DFT results

| formula | symmetry | system | method | remark | result | measured |
|---|---|---|---|---|---|---|
| Mg2ZnO3 | - | (001) film, about 13 Å thick ({100} on the underlying cubic axes) | HLE17 | - | electron affinity (EA) 3.7 eV | - |
| (100)-oriented Mo2Sb3 surface | C2/m | 11.8 Å thick film | r2SCAN | - | work function Φ 4.9 eV | - |
| Bi2Se2ClI | P3m1 | Ti substituting for Bi (6-fold site), 1 in 8 | r²SCAN+D3(BJ)-ATM | - | net μ_spin per cell 1 μ_B; highest spin magnetic moment among all atomic sites 0.899 μ_B | - |
| (001)-oriented Ti4C2O surface | C2/m | 9.2 Å thick film | HSE06 | - | density of states within about 0.2 eV of the Fermi energy 0.462 states/eV per atom | - |
| LaY3AgAu | I4/mmm | - | LDA | doubtful: it includes the strain energy of another functional's geometry | formation enthalpy -0.4 eV/atom | - |
| MgY2HfO6 | P21/c | P substituting for O (site 3 of 3), 1 in 24 | r²SCAN+D3(BJ)-ATM | doubtful: it includes the strain energy of another functional's geometry | substitution energy 8.3 eV | - |
| (100)-oriented TiMoVO6 surface | P4_2nm | 9.4 Å thick film | r2SCAN | - | electron affinity (EA) 5.4 eV | - |
| (110)-oriented La2AlSi surface | P2_1/m | 10.0 Å thick film | PBEsol | - | work function Φ 2.8 eV | - |
| GaAl2P3 | Pm | substitutional Si on the P site (site 4 of 6), 1 of 12 replaced | HSE06 | doubtful: it includes the strain energy of another functional's geometry | substitution energy 2.5 eV | - |
| (10-10)-oriented Nb2Co3Sn surface | P6_3/mmc | 8.6 Å thick film | HSE06 | - | computed band gap Eg 0.0 eV | - |
| MoSSe | - | substitutional P on the Se site in a sheet, 1 of 12 replaced | HSE06 | - | computed largest gap near EF 1.212 eV; computed occupied-unoccupied gap 0.755 eV; net μ_spin per cell 1 μ_B; highest spin magnetic moment among all atomic sites 0.305 μ_B | - |
| SnSi6 | R3m | substitutional Ga on the Si site (site 7 of 12), 8.33% Ga substitution | HSE06 | - | computed occupied-unoccupied gap 0.000 eV | - |
| CrB-type YSi | Cmcm | As substituting for Si, 1 in 16 | PBEsol | - | density of states within about 0.4 eV of the Fermi energy 0.528 states/eV per atom | - |
| Ce2Br5 | P21/m | - | MS1 | doubtful: differences from other cells or methods may come from unequal k-meshes, smearings or other settings | spin polarization P close to the Fermi level 99.65 % | - |
| W2RuNi | P4/mmm | substitutional Cu on the Ru site, 1 of 8 replaced | r2SCAN | - | substitution energy 0.9 eV | - |
| K2TlInAu4I8 | P222 | - | GW (G0W0 from PBE) | doubtful: the step to a band edge, which was taken from another method's bands, may not hold here | computed band gap Eg 3.5 eV | - |
| (11-20)-oriented Y4ZnC2Bi surface | P-6m2 | 3.6 Å thick film | PBEsol | - | work function Φ 2.5 eV | - |
| (010)-oriented Cd2HgSSe2 surface | Cmc2_1 | 11.0 Å thick film | r²SCAN+SOC | doubtful: it includes the strain energy of another functional's geometry | surface energy γ 0.3 J/m^2 | - |
| Sc4InAl | P-6m2 | - | r2SCAN | - | formation enthalpy -0.4 eV/atom | - |
| Ru3CuAl4 | Pmmm | substitutional Ga on the Al site (next to 6 Al and 8 Ru), 1 of 16 replaced | r²SCAN+rVV10+SOC | - | density of states within about 0.4 eV of the Fermi energy 0.287 states/eV per atom | - |
| RhPt4 | I4/m | - | PBEsol | - | density of states within about 0.2 eV of the Fermi energy 1.840 states/eV per atom; arithmetic mean of the Voigt and Reuss shear moduli 90.56 GPa; aggregate Young's modulus Y (VRH) 246.2 GPa; stiffness matrix element C11 399.3 GPa; stiffness matrix element C12 230.8 GPa; stiffness matrix element C13 243.8 GPa | - |
| silver zinc phosphate | I-4 | - | SevenNet-l3i5 (machine-learned potential) | - | V/N 15 Å^3/atom | AgZnPO4 (P21/c): volume = 14.08 Å³/atom (296 K, diffraction) |
| HfZrS2Te2 | - | two-dimensional structure | r²SCAN+rVV10 | - | valence band maximum below the vacuum level 5.1 eV | - |
| Ti3Ir4In | P4/mmm | neutral Ti vacancy (site 2 of 3), 32-atom cell | r2SCAN | - | density of states within about 0.4 eV of the Fermi energy 0.469 states/eV per atom | - |
| NaLi4NBr2 | R-3m | - | MACE-MPA-0 (machine-learned potential) | - | V/N 17 Å^3/atom | - |
| (110)-oriented Au2CuSn4 surface | C2/m | 3.9 Å thick film | PBEsol | - | work function Φ 4.3 eV | - |
| (001)-oriented TiPt2Zn2 surface | C2/m | 8.8 Å thick film | r2SCAN | - | computed band gap Eg 0.0 eV | - |
| (001)-oriented Fe2Ir surface | Cmcm | 10.1 Å thick film | SevenNet-0 (machine-learned potential) | not the ground state | surface energy γ 1.7 J/m^2 | - |
| silver tetrathiophosphate | Pmn2_1 | substitutional I on the S site (site 2 of 3), 1 of 16 replaced | r²SCAN+rVV10 | - | net μ_spin per cell 1 μ_B; highest spin magnetic moment among all atomic sites 0.212 μ_B | - |
| Zn4S2SeTe | P-4m2 | substitutional O on the S site, 1 of 8 replaced | r2SCAN | - | lattice parameter along the a axis 3.975 Å; unit-cell parameter c 11.04 Å; ⟨d⟩ from the doped site to its 4 NNs 2.066 Å; ΔV_atom/V_atom -2.834 % | - |
| (100)-oriented Ru2Rh3Pt4 surface | C2/m | 16.4 Å thick film | HSE06 | - | density of states within about 0.2 eV of the Fermi energy 0.911 states/eV per atom | - |
| KCa2O6I | R3 | - | r2SCAN | - | lattice parameter along the a axis 5.796 Å; unit-cell parameter c 15.39 Å | - |